Simulation summary

[DFT (PBE)] CoPt2NiSi2 (R3m), (11-20) face, 7.7-Å-thick slab: calculated band gap Eg = 0.00 eV
[r2SCAN meta-GGA] MgCdZn2Te4 (Pmm2): calculated band gap Eg = 1.72 eV
[rSCAN] Al3AsSb2 (Imm2), (010) face, 19.1-Å-thick slab: calculated band gap Eg = 0.89 eV
[r2SCAN meta-GGA] cubic aluminum arsenide: calculated band gap Eg = 1.80 eV; vs experiment: band gap 2.16 eV
[rev-vdW-DF2] BeGeAs2 (R3m), (11-20) surface, 5.7 Å film: calculated band gap Eg = 0.00 eV
[PBEsol+D3(BJ)] chalcopyrite MgSnAs2 (I-42d): calculated band gap Eg = 0.37 eV
[HSE03] ordered Mg0.5Zn0.5O (Cm), (010) face, 8.1-Å-thick slab: calculated band gap Eg = 3.52 eV; vs experiment: Mg0.5Zn0.5O (alloy): band gap 4.5 eV (film, metastable solid solution)
[DFT-LDA] VMoCo2Si2 (Pmn2_1), (100) face, 7.1-Å-thick slab: calculated band gap Eg = 0.00 eV
[GLLB-SC] MgSiN2 (P3m1): calculated band gap Eg = 3.37 eV; vs experiment: MgSiN2 (wurtzite-type superstructure, orthorhombic, Pna21): band gap 5.6 eV (powder, X-ray absorption and emission spectroscopy)
[DFT (PBE)] iron palladium (P-6m2), (11-20) face, 8.2-Å-thick slab: calculated band gap Eg = 0.00 eV
[HSE06 hybrid DFT] delafossite silver indium oxide: calculated band gap Eg = 1.52 eV; vs experiment: band gap 2.05 eV (3-layer polytype, powder, diffuse reflectance)
[HSE06 hybrid DFT] ordered Cd0.5Zn0.5Se (Cm), (010) face, 6.2-Å-thick slab: calculated band gap Eg = 2.92 eV; vs experiment: bulk Cd0.5Zn0.5Se (alloy, F-43m): band gap 2.1 eV (experimental value quoted from Adachi's 2009 compilation)
[r²SCAN+D3(BJ)] orthorhombic arsenic: calculated band gap Eg = 0.00 eV; vs experiment: band gap 0.29 eV (quoted from a scanning tunnelling study)
[r2SCAN meta-GGA] HfMoO5 (Cm), (010) face, 5.7-Å-thick slab (remark: doubtful: the cells may differ in a second way, such as a distortion that only some of them made, so their differences needn't come from the stated change): calculated band gap Eg = 2.56 eV
[HSE06@PBE] 2H-Si0.5Ge0.5: calculated band gap Eg = 0.94 eV; vs experiment: Si0.5Ge0.5 (alloy, amorphous): optical gap 1.43 eV (film, hydrogenated a-Si,Ge:H, about 50 at.% Ge, magnetron sputtered, Tauc plot)
[HSE03] wurtzite beryllium selenide (P6_3mc), (11-20) face, 3.7-Å-thick slab: calculated band gap Eg = 4.56 eV; vs experiment: bulk BeSe (F-43m): band gap 4.2 eV